With PBE+D3(BJ), we obtain for Bi<sub>2</sub>Mg<sub>2</sub>Ca [P-3m1, #164] a V/N of 29.5 Å³/atom. In the lab, it shows a volume of 29.57 Å³/atom (173 K, diffraction).

With PBE+D3(BJ), we obtain for SbB5N6 [R32] a V/N of 10.3 Å³/atom.

With rev-vdW-DF2, we obtain for ordered MoSSe<sub>0.5</sub>Te<sub>0.5</sub> [P3m1, #156] ((0001) biaxial strain, ε = -2%) a V/N of 19.7 Å³/atom.

Calculations on TiFe<sub>2</sub>PbO<sub>6</sub> [R3, #146] with SevenNet-l3i5 (machine-learned potential) yield a V/N of 12.0 Å³/atom.

Calculations on NiRuSi<sub>2</sub> [P4/mmm, #123] (under 1.5 GPa) with PBEsol yield a V/N of 11.6 Å³/atom.

Calculations on GeSiC2 [P-6m2] (+1.5% biaxial strain in the (0001) plane) with LDA yield a V/N of 14.7 Å³/atom.

With PBE, we obtain for ordered InGa<sub>0.5</sub>Al<sub>0.5</sub>Se<sub>3</sub> [R3, #146] (uniaxial [11-20] strain of -0.5%) a V/N of 24.1 Å³/atom.

With PBE, we obtain for SnS2 [Fd-3m] a V/N of 24.5 Å³/atom.

With PET-OMAD-S (machine-learned potential), we obtain for ZnCu<sub>2</sub>Ni [P4/mmm, #123] (uniaxial [001] strain of +1.5%) a V/N of 11.4 Å³/atom. In experiments on unstrained ZnCu2Ni (P4/mmm), the volume is 12.01 Å³/atom (diffraction).

With PBEsol, we obtain for Nb<sub>2</sub>O<sub>5</sub> (niobium(V) oxide) [Pmm2, #25] a V/N of 12.3 Å³/atom. Measurements on Nb2O5 (C2/c) find a volume of 11.91 Å³/atom (diffraction).

Calculations on infinite-layer FeSrO<sub>2</sub> (ferromagnetic (100) planes stacked antiferromagnetically) with PBE yield a V/N of 13.7 Å³/atom. When FeSrO2 (P4/mmm) is measured, the volume is 13.84 Å³/atom (diffraction).

Calculations on ordered In<sub>0.5</sub>Ga<sub>0.25</sub>Al<sub>0.25</sub>N [P3m1, #156] (P3m1 ordering, 10% unlike pairs) with GFN1-xTB (tight binding) yield a V/N of 15.0 Å³/atom.